Computed values

When Nb6Zr20CaN27 in Fm-3m is calculated with DFT (PBEsol), the ΔEf is -1.75 eV/atom.

We ran r2SCAN meta-GGA on Ru15Sr8P16 in P-4m2 and found that its ΔEf is -1.02 eV/atom.

When Bi3ThGe5BO18 in P1 is calculated with r2SCANh, the ΔEf is -1.97 eV/atom.

We ran r2SCAN meta-GGA on Hf2Ru5Ga2 in P3m1 and found that its ΔEf is -0.49 eV/atom.

When BiTe (P-3m1) is measured, the formation enthalpy is -34 kJ/mol (298 K, EMF of concentration cells). When BiTe in P-3m1 is calculated with r2SCAN+D4, the ΔEf is -0.23 eV/atom.

We ran r2SCAN+rVV10 on Al3Li3K6Sb2As4 in Ibam and found that its ΔEf is -0.74 eV/atom.

We ran r2SCAN meta-GGA on VWNiPt3 in Pmm2 and found that its ΔEf is -0.42 eV/atom.

We ran r2SCAN+rVV10 on Be3Zn4H4Te5 in P1 and found that its ΔEf is -0.34 eV/atom.